Experimentally, Rb2WCl6 (Fm-3m) has a = 10 Å (K2PtCl6 type, X-ray powder diffraction). According to r2SCAN meta-GGA, vacancy-ordered double perovskite Rb2WCl6 (No. 225) has a lattice constant a of 9.953 Å. At the DFT-LDA level, the (100) surface of orthorhombic NiGe (Pnma) (5.2 Å film) shows a calculated band gap of 0.00 eV. At the GGA-PBE level, a neutral S-on-Sn antisite (next to 4 S and 2 Se) in a sheet of Sn2SeS3 (36-atom cell) shows an electron affinity of 5.33 eV. According to GGA-PBEsol, orthorhombic ordered NbAs0.5P0.5 (No. 44) has a formation energy of -0.92 eV/atom. According to r2SCAN+rVV10, IrPtGeSi (Pm) (remark: doubtful: it includes the strain energy of another functional's geometry) has a formation energy of -0.61 eV/atom. According to GGA-PBE, rhombohedral ordered AlAs0.2Sb0.8 (No. 160) has a mean electron effective mass of 0.12 m_e. At the optB86b-vdW level, orthorhombic ordered NiGe0.5Si0.5(010) (No. 26) (5.6 Å film) shows a work function of 4.58 eV. Experiment gives KMgAs (P4/nmm) a = 4.546, c = 7.716 Å. According to GGA-PBE, KMgAs (P4/nmm) has a lattice constant a of 4.577 Å, a lattice constant c of 7.869 Å, a density of 2.787 g/cm³, a mean distance to the nearest neighbour of 2.988 Å and a shortest distance between two atoms of 2.740 Å. At the r2SCAN meta-GGA level, Co4HfZrGe4 (Cmmm) shows a density of states within about 0.4 eV of the Fermi level of 0.587 states/eV per atom. Experimentally, GeTe (Fm-3m) has a volume of 27.27 Å³/atom (diffraction). According to r2SCAN meta-GGA, rhombohedral GeTe has a volume of 28.0 Å³/atom. At the BLYP level, L21 Co2CrSi(110) (6.0 Å film) shows a density of states within about 0.2 eV of the Fermi level of 1.121 states/eV per atom, a spin polarisation near the Fermi level of 50.12 % and a largest spin moment on one atom of 2.691 μB. According to DFT-LDA, rhombohedral platinum cobalt oxide PtCoO2(11-20) (No. 166) (8.4 Å film) (remark: doubtful: it includes the strain energy of another functional's geometry) has a surface energy of 2.27 J/m2. According to GGA-PBEsol, a (100) film of VO2 (about 11 Å thick, with S for the outermost O) has a density of states within about 0.2 eV of the Fermi level of 0.487 states/eV per atom, a spin polarisation near the Fermi level of 69.96 % and a largest spin moment on one atom of 1.233 μB. At the HSE06 hybrid DFT level, trigonal ordered W0.5Mo0.5Te0.5S1.5 (No. 156) shows a calculated band gap of 0.89 eV. At the HSE06 hybrid DFT level, orthorhombic scandium indium nitride Sc2InN3(010) (No. 71) (6.9 Å film) shows an electron affinity of 2.17 eV. According to GGA-PBEsol, the (001) surface of tetragonal FeGa3 intermetallic (No. 136) (16.2 Å film) has a largest spin moment on one atom of 1.177 μB. As measured, V (bcc, Im-3m) has a mean surface energy of 2.5 J/m². According to PET-MAD-S 1.6 (machine-learned potential), bcc V(110) (8.5 Å film) has a surface energy of 2.64 J/m2. At the PET-OMat-S+D3(BJ) (machine-learned potential) level, Al incorporated on the Zn sublattice (site 4 of 4) in monoclinic ordered Mg0.375Zn0.625O (No. 8) (1 in 10) shows a substitution energy of -2.50 eV. According to GGA-PBEsol, orthorhombic copper selenide CuSe2(100) (No. 58) (12.4 Å film) has a work function of 5.02 eV. At the GGA-PBEsol level, orthorhombic ordered AlP0.8As0.2(100) (No. 44) (7.8 Å film) shows an electron affinity of 4.42 eV. According to SCAN, a 2D sheet of indium gallium sulfide InGa5S6 (remark: doubtful: it includes the strain energy of another functional's geometry) has an energy of mixing from InS and GaS as such sheets of 9.335 meV/atom. At the EAM (force field) level, FeCoNi (I4mm) shows an elastic constant C44 of 109.3 GPa. Experimentally, PbTe (Fm-3m) has an electron affinity of 4.6 eV. At the GGA-PBE level, the (001) surface of rock-salt PbTe (Fm-3m) (13.1 Å film) shows an electron affinity of 3.53 eV. At the GGA-PBE level, monoclinic cesium thallium lead bromide CsTl3Pb4Br12 (No. 6) shows a formation energy of -1.11 eV/atom.